When LiAg₂TaSe₄ in P4̄2m is calculated with DFT-r2SCAN, the calculated electronic band gap is 1.69 eV.

In the lab, PdCu (Pm-3m) shows a band gap of 0 eV (metallic, no gap). When B2 PdCu in Pm3̄m is calculated with rSCAN, the calculated electronic band gap is 0.00 eV.

We ran DFT (LDA) on Li2SiTe3 in Imm2 (remark: doubtful: the gap is so narrow that the bands may be crossed or inverted) and found that its calculated electronic band gap is 0.10 eV.

When Zr2B3 in Cmcm (+2% uniaxial strain along [001]) is calculated with HISS, the calculated electronic band gap is 0.00 eV.

We ran DD-r2SCANH on C₁₆H₆S₆ in C2/c and found that its calculated electronic band gap is 2.66 eV.

We ran DFT-PBEsol on YAuZn₂Ge in I4mm and found that its formation energy per atom is -0.57 eV atom⁻¹.

When Na₃VSSe₃ in R3m is calculated with DFT-r2SCAN, the electron effective mass m* is 3.00 m_0.

We ran SCAN+rVV10 on K₂HfTaO₆ in P4/mmm (P4/mmm ordering, 67% unlike pairs) and found that its calculated electronic band gap is 0.00 eV.

We ran DFT-r2SCAN on Ti₂Nb₄Ni₉ in Cm and found that its volume per atom is 13.1 Å³/atom.

We ran PET-OMat-S (machine-learned potential) on MoCoIrGe in F4̄3m and found that its volume per atom is 13.6 Å³/atom.

When Pt₅Ag₃ in R3̄m is calculated with DFT-PBEsol (remark: doubtful), the density of states N(E) averaged over approximately E_F ± 0.2 eV is 0.676 states/eV per atom.

We ran rVV10 on VSn₂S₄Se₂ in C2/m (with the lattice vectors of TaSn₂S₄Se₂) and found that its average nearest-neighbour interatomic distance is 2.545 Å and its mean bond length between the V site and its 6 nearest neighbours is 2.501 Å.